Computed values

B2 MgAg [Pm-3m], at 12 GPa | DFT-PBEsol | unit-cell edge length a 3.151 Å | density 7.017 g/cm3 | average distance from each atom to its closest neighbor 2.729 Å | shortest center-to-vertex distance in the Ag coordination polyhedron 2.729 Å | first-shell Ag bond distance (max.) 2.729 Å | volume strain ε_V -11.53 %; vs lab value: MgAg (beta', Pm-3m) at ambient pressure: density = 6.089 g/cm³ (single crystal, 150 K); MgAg (Pm-3m) at ambient pressure: a = 3.23 Å (diffraction)